Computed values

formula & space group & case & method & theoretical bandgap energy [eV] & experimental value \\
\hline
GeSi$_4$ & #160 & uniaxially strained by +2% along [0001] & AM05 & 0.42 & Si0.8Ge0.2 (alloy, amorphous): optical gap 1.62 eV (film, hydrogenated (a-Si1-xGex:H), glow discharge) \\
matlockite (ClFPb) & #129 & - & HSE06 & 4.54 & optical gap 4.59 eV (single crystal, transmission edge) \\
1T-SSeSn & - & - & HSE06 & 1.47 & SSeSn (alloy, P-3m1): band gap 1.59 eV (nanostructure, diffuse reflectance) \\
S$_2$Zr & - & two-dimensional (2D) nanosheet, -0.75% in-plane biaxial strain & HSEsol & 1.91 & - \\